Computed values

With PBE, we obtain for Rh3CdB (#221) a ΔHf of -0.20 eV per atom. Calculations on the (110) surface plane of YAu2 (#139) with r2SCAN+rVV10 yield a work function Φ of 3.83 eV. With r²SCAN, we obtain for NaBO2 (#122) a V/N of 8.4 A^3/atom. Measurements on NaBO2 (R-3c) find a volume of 11.08 Å³/atom (diffraction). Calculations on the (110) surface of PdAs2 (Pa-3) with r²SCAN yield a work function Φ of 4.77 eV. Calculations on KVN2 (#129) with r²SCAN yield a net spin moment of 0.00 μB/atom. With VASP (PBEsol with hybrid band edges), we obtain for 1200 °C-annealed 4H-SiC grown in 10^−1 bar of hydrogen at 1800 °C (anion share 0.5) and doped to 10^17.5 Al atoms/cm³ and 10^20.7 Ge atoms/cm³ (remark: hydrogen from H2 or its compound with the anion, whichever gives it the lower chemical potential) a decimal logarithm of the hole number density per cubic centimetre of 15.94, an acceptor energy level of 0.354 eV and a chemical-potential supersaturation of 0.362 eV. Calculations on TaAs (#109) with r2SCAN+rVV10 yield a mass density of 12.35 g/cm3, an energy above the convex hull of competing phases of -65 meV/atom, an E_coh of 6.36 eV per atom and an electronic density of states at the Fermi level N(EF) of 0.04 per eV per atom. With r²SCAN, we obtain for LaMgSi (I4/mmm) a V/N of 24.9 A^3/atom. Calculations on DyMo2Ga4 (#139) with r²SCAN yield a ΔHf of -0.41 eV per atom. With r2SCAN+rVV10, we obtain for BaNiN (P42/mmc) a mass density of 6.35 g/cm3, an E_coh of 4.54 eV per atom and an electronic density of states at the Fermi level N(EF) of 0.42 per eV per atom. Calculations on defect chalcopyrite ZnAl2Se4 with r2SCAN+rVV10 yield a net spin moment of 0.00 μB/atom. With VASP (PBEsol with hybrid band edges), we obtain for WS2:Nb (N_Nb = 10^20.7 cm⁻³, T_growth = 700 °C, anion share = 0.7) a decimal logarithm of the hole number density per cubic centimetre of 20.70 and a chemical-potential supersaturation of 0.384 eV. With r²SCAN, we obtain for Th2NiC2 (I4/mmm) a mass density of 10.40 g/cm3, an energy above the convex hull of competing phases of -56 meV/atom, an E_coh of 6.82 eV per atom and an electronic density of states at the Fermi level N(EF) of 0.26 per eV per atom. Calculations on a Cl–Si3–H slab stretched by 1% and carrying 16.5×10¹² holes per square centimeter with VASP (PBE, rigid bands) yield an electric-field-induced change in Eg of 22 meV. With PET-MAD corrected by r2SCAN, by classical dynamics, we obtain for Li5AlO4 (Ccc2) (element: Li, temperature: 600, vacancies: 2) a Li diffusion activation energy Ea (2% of Li sites vacant, MD with a DFT-corrected MLIP) of 0.42 eV. Calculations on Sb3O4Cl (#13) with r²SCAN yield a V/N of 18.4 A^3/atom. With VASP (PBEsol), we obtain for germanium containing 10^20.03 gallium atoms per cm³ and grown at 900 °C a decimal logarithm of the hole number density per cubic centimetre of 20.03, a log₁₀ of the solute saturation concentration in cm⁻³ of 20.96 and a chemical-potential supersaturation of -0.716 eV. With r²SCAN, we obtain for Dy6Ni16Ga7 (Fm-3m) (remark: 4f moments left out) a net spin moment of 0.07 μB/atom. Calculations on the Zr3Si5/Si interface with 1/3 ML Ga in plane 2 and a doping concentration of 3 × 10²⁰ cm⁻³ with PBEsol yield a work per unit area to separate the interface into two free surfaces of 2.71 J/m². With VASP (PBEsol with hybrid band edges), we obtain for SnS:Na (N_Na = 10^18.8 cm⁻³, T_growth = 375 °C, anion share = 1) a decimal logarithm of the hole number density per cubic centimetre of 18.93, an acceptor energy level of 0.00140 eV, a log₁₀ of the solute saturation concentration in cm⁻³ of 19.94 and a chemical-potential supersaturation of -0.305 eV. Calculations on Ba2Th3Ge4 (P-3m1) with r²SCAN yield a mass density of 6.60 g/cm3, an energy above the convex hull of competing phases of 132 meV/atom, an E_coh of 4.84 eV per atom and an electronic density of states at the Fermi level N(EF) of 0.61 per eV per atom. Calculations on AgZn2GaS4 (#82) with r2SCAN+rVV10 yield a mass density of 4.48 g/cm3, an energy above the convex hull of competing phases of 22 meV/atom and an E_coh of 3.51 eV per atom. Calculations on SnS2 (#137) with HSE06+D3 yield a ΔHf of -0.41 eV per atom. In experiments on SnS2 (P-3m1), the formation enthalpy is -0.532 eV/atom (298 K). Calculations on MgSnI4 (#162) with HSE06 yield a theoretical band gap Eg of 2.88 eV.